r2SCAN+D4 predicts that rock-salt AgI has an atomic volume of 28 A^3/atom. In experiments on AgI (P6mm), the volume is 34.45 Å³/atom (diffraction).
PET-OMAD-S (machine-learned potential) gives Ti3PtSi4 (Pm) (+0.75% biaxial strain in the (010) plane) an atomic volume of 15 A^3/atom.
MEAM (force field) predicts that rock-salt TiN (Fm-3m) has an atomic volume of 10 A^3/atom. As measured, TiN (Fm-3m) has a volume of 9.49 Å³/atom (diffraction).
r²SCAN predicts that MnTiO₃-II has an atomic volume of 11 A^3/atom. In experiments on MnTiO3 (R-3), the volume is 10.89 Å³/atom (diffraction).